* rock-salt ClCs: PBE density 3.155 g/cm³, mean distance to the nearest neighbour 3.538 Å, lattice constant a 7.077 Å, mean distance from the Cs site to its 6 nearest neighbours 3.538 Å; vs measured: density = 3.23 g/cm³ (halite type, high-temperature phase), a = 7.02 Å (diffraction)
* Al3NP2 in P3m1: PBEsol density 2.579 g/cm³, mean distance to the nearest neighbour 2.131 Å, lattice constant a 3.604 Å, lattice constant c 8.978 Å, mean distance from the Al site to its first shell of neighbours 2.206 Å
* CGeSn in P3m1: PBEsol density 6.107 g/cm³, mean distance to the nearest neighbour 2.130 Å, lattice constant a 3.322 Å, lattice constant c 11.57 Å, mean distance from the Sn site to its 4 nearest neighbours 2.654 Å
* HgS2Sn in P4mm: rev-vdW-DF2 density 6.441 g/cm³, mean distance to the nearest neighbour 2.639 Å, lattice constant a 5.117 Å, lattice constant c 3.775 Å, mean distance from the Hg site to its 4 nearest neighbours 2.564 Å
* InRuSn4 in I4/mcm: PBE density 7.975 g/cm³, mean distance to the nearest neighbour 2.923 Å, lattice constant a 7.048 Å, lattice constant c 11.58 Å, mean distance from the In site to its 10 nearest neighbours 3.100 Å
* S4SnW in P3m1: rVV10 density 5.613 g/cm³, mean distance to the nearest neighbour 2.527 Å, lattice constant a 3.527 Å, lattice constant c 11.83 Å, mean distance from the S site to its 3 nearest neighbours 2.527 Å
* ordered GaTe0.5S0.5 in P4/mmm: PBE density 5.527 g/cm³, mean distance to the nearest neighbour 2.933 Å, lattice constant a 3.318 Å, lattice constant c 8.160 Å, mean distance from the Ga site to its 13 nearest neighbours 3.185 Å
* ordered Ga0.5Al1.5O3 in R-3, R-3 configuration, 50% heteroatomic pairs: PBEsol density 4.618 g/cm³, mean distance to the nearest neighbour 1.871 Å, lattice constant a 4.835 Å, lattice constant c 26.28 Å
* ordered Mo0.5W0.5S2 in P-3m1: rev-vdW-DF2 density 6.290 g/cm³, mean distance to the nearest neighbour 2.413 Å, lattice constant a 3.170 Å, lattice constant c 24.76 Å, mean distance from the S site to its 3 nearest neighbours 2.413 Å
* MoSiV in F-43m: PBEsol density 6.048 g/cm³, mean distance to the nearest neighbour 2.499 Å, lattice constant a 5.771 Å, mean distance from the V site to its 8 nearest neighbours 2.499 Å
* Sn3S2Se in I4/mmm: PBEsol density 5.641 g/cm³, mean distance to the nearest neighbour 2.860 Å, lattice constant a 4.108 Å, lattice constant c 17.41 Å, mean distance from the Sn site to its 6 nearest neighbours 2.904 Å
* half-Heusler IrMnSb: PBEsol density 11.18 g/cm³, mean distance to the nearest neighbour 2.611 Å, lattice constant a 6.030 Å, mean distance from the Ir site to its 8 nearest neighbours 2.611 Å; vs measured: a = 6.164 Å (powder)
* Cs2N2SeZn3 in P6/mmm: LDA density 4.320 g/cm³, mean distance to the nearest neighbour 2.387 Å, lattice constant a 6.180 Å, lattice constant c 6.612 Å, mean distance from the Se site to its 6 nearest neighbours 3.568 Å
* AlSiTi3 in Pm-3m: r2SCAN density 3.441 g/cm³, mean distance to the nearest neighbour 2.478 Å, lattice constant a 4.577 Å, mean distance from the Si site to its 6 nearest neighbours 2.289 Å
* RbAu3NI in P3m1: PBEsol density 7.984 g/cm³, mean distance to the nearest neighbour 2.398 Å, lattice constant a 5.684 Å, lattice constant c 6.076 Å, mean distance from the Rb site to its 12 nearest neighbours 3.581 Å
* SSeSnZn in P4/mmm: PBE density 5.497 g/cm³, mean distance to the nearest neighbour 2.783 Å, lattice constant a 3.936 Å, lattice constant c 5.754 Å, mean distance from the Zn site to its 6 nearest neighbours 2.815 Å
* SiTa in Cmmm: PBEsol density 11.24 g/cm³, mean distance to the nearest neighbour 2.581 Å, lattice constant a 3.540 Å, lattice constant b 4.643 Å, lattice constant c 3.758 Å, mean distance from the Ta site to its 12 nearest neighbours 2.829 Å
* Co2GaNNi in P4/mmm: PBEsol density 8.483 g/cm³, mean distance to the nearest neighbour 2.001 Å, lattice constant a 3.683 Å, lattice constant c 3.756 Å, mean distance from the Co site to its 2 nearest neighbours 1.842 Å
* cubic Laves phase LaPt2: r2SCAN density 14.69 g/cm³, mean distance to the nearest neighbour 2.924 Å, lattice constant a 7.821 Å, mean distance from the Pt site to its 6 nearest neighbours 2.765 Å; vs measured: a = 7.781 Å (diffraction)
* PdSb4 in Ccce: r2SCAN density 7.792 g/cm³, mean distance to the nearest neighbour 2.768 Å, lattice constant a 6.357 Å, lattice constant b 12.08 Å, lattice constant c 6.589 Å, mean distance from the Sb site to its 2 nearest neighbours 2.884 Å
* N2ScY in P4/mmm: LDA density 5.351 g/cm³, mean distance to the nearest neighbour 2.320 Å, lattice constant a 3.290 Å, lattice constant c 4.640 Å, mean distance from the Y site to its 6 nearest neighbours 2.324 Å
* LiNbO3 in Pna21: PBEsol density 4.671 g/cm³, mean distance to the nearest neighbour 1.914 Å, lattice constant a 5.380 Å, lattice constant b 5.139 Å, lattice constant c 7.604 Å, shortest distance from Nb to another atom 1.866 Å; vs measured: LiNbO3 (R3c): density = 4.64 g/cm³ (298 K)
* CoIrRu2Si8 in R3m: PBEsol density 6.562 g/cm³, mean distance to the nearest neighbour 2.374 Å, lattice constant a 3.800 Å, lattice constant c 41.16 Å, mean distance from the Ir site to its 8 nearest neighbours 2.460 Å
* Ag3Au in P4/mmm: PBEsol density 12.95 g/cm³, mean distance to the nearest neighbour 2.854 Å, lattice constant a 2.854 Å, lattice constant c 8.196 Å, mean distance from the Au site to its 10 nearest neighbours 2.871 Å